First-principles data

rhombohedral In2SeS (R3m) by SCAN+rVV10 => V/N 25.3 Å³ per atom
rhombohedral Sr2Pt3Sn (R-3m) by r2SCAN+D3(BJ)-ATM+SOC => V/N 21.1 Å³ per atom
rhombohedral CaHgCl2 (R-3m) by DFT-r2SCAN => V/N 32.9 Å³ per atom
tetragonal RbAg3Mg4Sb4 (I4mm) by MS-B86bl => V/N 32.2 Å³ per atom
orthorhombic Ca4SSe3 (Cmmm), -1.2% isotropic strain within the (001) plane by DFT-r2SCAN => V/N 24.9 Å³ per atom
tiemannite (HgSe), under uniaxial strain of -1% in the [111] direction by Stillinger-Weber (force field) => V/N 28.0 Å³ per atom; vs experimental value: unstrained HgSe (F-43m): volume 28.15 Å³/atom (diffraction)
tetragonal AgLaCoAl2 (P4/mmm) by DFT-r2SCAN => V/N 20.2 Å³ per atom
Hf2GaSb3 (P-4m2), at 4.5 GPa by vdW-DF3-opt2 => V/N 21.2 Å³ per atom
cubic InPO4 (F-43m) by DFT-HSE06 => V/N 22.2 Å³ per atom; vs experimental value: InPO4 (Cmcm): volume 11.75 Å³/atom (diffraction)
trigonal Hf2N (P-3m1) by MACE-MPA-0 (machine-learned potential) => V/N 15.6 Å³ per atom
monoclinic LuAlBr4Cl2 (C2) by PET-OMat-S+D3(BJ) (machine-learned potential) => V/N 28.2 Å³ per atom
ScInS2 (R3m), -1.2% biaxial strain in the (0001) plane by DFT-HSE06 => V/N 22.3 Å³ per atom
orthorhombic ScZr2PdCu2Al3 (Amm2) by DFT-PBEsol => V/N 16.6 Å³ per atom
cubic Pd4Al3Ga (Im-3m) by r2SCAN+rVV10 => V/N 14.1 Å³ per atom
BaPtS6 (P-1) by DFT-HSE06 => V/N 30.3 Å³ per atom
tetragonal Hf2GaBi3 (P-4m2), -4.5% isotropic strain within the (001) plane by AM05 => V/N 22.0 Å³ per atom
V2FeW (P4/mmm) by DFT (LDA) => V/N 12.6 Å³ per atom
LuSc2S3 (P-3m1) by MS1 => V/N 18.4 Å³ per atom
hexagonal LiSnN (P63mc) by vdW-DF-cx => V/N 15.5 Å³ per atom
monoclinic Nb6Pt3CuNi2 (C2/m) by r2SCAN+SOC => V/N 15.3 Å³ per atom
monoclinic Cd2Sn3O8 (C2/m), at 1.5 GPa by SevenNet-0 (machine-learned potential) => V/N 14.0 Å³ per atom
tetragonal Mg2ScPd3 (P4/mmm), under uniaxial strain of +3% in the [110] direction by DFT-HSE06 => V/N 16.9 Å³ per atom
tetragonal HgS (P42/mnm) by DFT (LDA) => V/N 25.9 Å³ per atom; vs experimental value: HgS (F-43m): volume 25.05 Å³/atom (diffraction)
monoclinic YBiS2Se (P2/m) by rVV10 => V/N 27.5 Å³ per atom